Computed values

r2SCAN meta-GGA run on tetragonal ThNi2Si2 in I4/mmm, No. 139 finished: formation enthalpy = -0.9 eV/atom
r2SCAN meta-GGA run on monoclinic MoIrPd in P2/m, No. 10 finished: formation enthalpy = -0.2 eV/atom
r2SCAN meta-GGA run on monoclinic In(SeO4)(OH) in Cc, No. 9 finished: formation enthalpy = -1.1 eV/atom
GGA-PBEsol run on tetragonal Th2RuPdSb4 in P-4m2, No. 115 finished: formation enthalpy = -0.7 eV/atom
r2SCAN meta-GGA run on Mg2CuIn in P4/mmm finished: formation enthalpy = -0.1 eV/atom
r2SCAN+rVV10 run on rhombohedral TlSc2InS4 in R-3m, No. 166 finished: formation enthalpy = -1.5 eV/atom
r2SCAN+rVV10 run on cubic ZrPdBi in F-43m, No. 216 finished: formation enthalpy = -0.5 eV/atom
r2SCAN meta-GGA run on tetragonal NaLi2BaH5 in P4/mmm, No. 123 finished: formation enthalpy = -0.5 eV/atom
r2SCAN meta-GGA run on FeN in F-43m finished: formation enthalpy = -0.1 eV/atom
GGA-PBEsol run on rhombohedral strontium uranate finished: formation enthalpy = -3.3 eV/atom [expt.: formation enthalpy = -1989.6 kJ/mol (α, 298.15 K, critically selected value from earlier measurements)]
r2SCAN meta-GGA run on LaIr3B2 in C2/m finished: formation enthalpy = -0.5 eV/atom
GGA-PBEsol run on orthorhombic Ca3Cu4Ge4 in Immm, No. 71 finished: formation enthalpy = -0.4 eV/atom
GGA-PBE run on orthorhombic BaMo4P4 in Cmmm, No. 65 finished: formation enthalpy = -0.5 eV/atom
r2SCAN meta-GGA run on cubic strontium titanate in Pm-3m, No. 221 finished: formation enthalpy = -3.5 eV/atom [expt.: formation enthalpy = -398.9 kcal/mol, or -3.46 eV/atom]
r2SCAN+rVV10 run on aluminum nitride finished: formation enthalpy = -1.7 eV/atom [expt.: formation enthalpy = -76.5 kcal/mol (298 K)]
r2SCAN meta-GGA run on B2 ZrZn finished: formation enthalpy = -0.3 eV/atom
r2SCAN meta-GGA run on SrMgSi2O6 in P-1 finished: formation enthalpy = -3.1 eV/atom
r2SCAN meta-GGA run on WMoB6 in R3m finished: formation enthalpy = -0.3 eV/atom
r2SCAN meta-GGA run on orthorhombic Ba2LaScO5 in Ima2, No. 46 finished: formation enthalpy = -3.3 eV/atom
r2SCAN meta-GGA run on Li3Ba4AgP2 in R3m finished: formation enthalpy = -0.7 eV/atom
GGA-PBE run on CsCl-type YCu finished: formation enthalpy = -0.3 eV/atom [expt.: formation enthalpy = -0.2 eV/atom]
r2SCAN+rVV10 run on monoclinic Bi2CdS4 in C2/m, No. 12 finished: formation enthalpy = -0.5 eV/atom
r2SCAN meta-GGA run on triclinic CaSiSe3 in P-1, No. 2 finished: formation enthalpy = -1.2 eV/atom
r2SCAN+rVV10 run on monoclinic Mo2O4(P2O7) in P21/m, No. 11 finished: formation enthalpy = -2.2 eV/atom